DFT results

Sr₂CaTaO₆ [P2₁/c], La_Ca, 1 in 4 by PBEsol → density of states within about 0.4 eV of the Fermi level 0.883 states/eV per atom
CsY₂TlSe₄ (11-20) [P-6m2], 6.2 Å film by HSEsol → computed band gap 2.29 eV
zircon-type lutetium vanadate, Fe_V, 1 in 6 by HSE06 → lattice constant a 7.025 Å, lattice constant c 6.221 Å, mean distance from the doped site to its 4 nearest neighbours 1.689 Å, change in volume per atom -0.133 %
LiScPdSn [F-43m], Tl substituting for Sn, 1 in 8 by HSE06 → computed widest gap near the Fermi level 0.531 eV, computed gap between filled and empty levels 0.000 eV
La3CdO4 [Pm-3m], P substituting for O (next to 6 La), 6.25% P by r2SCAN → lattice constant a 5.194 Å, mean distance from the doped site to its 6 nearest neighbours 2.710 Å, change in volume per atom 4.121 %
Hf2NbPd9 [P4/mmm], neutral Nb-on-Pd antisite (site 2 of 4), 24-atom cell by TM → density of states within about 0.4 eV of the Fermi level 0.640 states/eV per atom
V₈Ru (110) [I4/mmm], 12.6 Å film by HSE06 → computed band gap 0.00 eV
NbMoCr4 [F-43m] by AM05 → density of states within about 0.4 eV of the Fermi level 1.298 states/eV per atom
Ba₂CuGeSi₂ [Fmmm], Cu_Si×, 24-atom cell by HSE06 → density of states within about 0.4 eV of the Fermi level 0.331 states/eV per atom
FrCuCl3 [C2/c] by HSE06 → computed gap between filled and empty levels 2.824 eV, largest spin moment on one atom 0.659 μB
germanous oxide [Pca2₁], isolated sheet, 1 layer by r2SCAN+rVV10 → computed smallest direct gap 3.836 eV
YPt₂Pd₃ (0001) [R-3m], 21.1 Å film by PBEsol → work function 4.23 eV
Pt₂In₃ (0001) [P-3m1], 11.1 Å film by PBEsol (remark: doubtful) → work function 4.20 eV
V₉Te₈ [P1], Bi_V (site 1 of 9), 1 in 18 by HSE06 (remark: doubtful) → net spin moment of the cell 24 μB, largest spin moment on one atom 2.538 μB
SrRh₆Ge₃Si [P-6m2], In_Si, 1 in 6 by r2SCAN → lattice constant a 7.182 Å, lattice constant c 3.845 Å, mean distance from the doped site to its 9 nearest neighbours 2.632 Å, change in volume per atom 1.185 %
ordered Mg₀.₅Zn₀.₅La₂ [P4/mmm], V_Zn×, 24-atom cell by HSE06 → density of states within about 0.4 eV of the Fermi level 0.985 states/eV per atom
Ni₃Ga₂Al (11-20) [P-3m1], 8.1 Å film by r2SCAN → mean distance to the nearest neighbour 2.428 Å, distance between the film's outermost nuclei 6.361 Å, shortest distance between two atoms 2.382 Å
YZn2Ga2 [I4/mmm], (100) surface, 12.1 Å film by LDA → computed band gap 0.00 eV
VGa₂O₄ [Imma], Hf_V, 1 in 4 by HISS → net spin moment of the cell 3 μB, largest spin moment on one atom 2.365 μB
Mg₂Al₂Se₅ [P-3m1] by HSE06+D3 → lattice constant a 3.860 Å, lattice constant c 16.13 Å, density 3.969 g/cm³, mean distance to the nearest neighbour 2.451 Å, mean spacing of the layers 16.13 Å [lab value: a = 3.88 Å]
Y2Pd2In [P4/mbm] by r2SCAN → volume 22.0 Å³/atom
ordered Al₀.₂₅In₀.₇₅N [Amm2] by r2SCAN+D3(BJ) → volume 14.7 Å³/atom
CaRuCoSi₂ (100) [I-4m2], 12.0 Å film by HSEsol (remark: doubtful: it includes the strain energy of another functional's geometry) → surface energy 2.19 J/m2
CoCrAs₂ (100) [Pmn2₁], 5.2 Å film by HSEsol → magnetic moment 1.08 μB/atom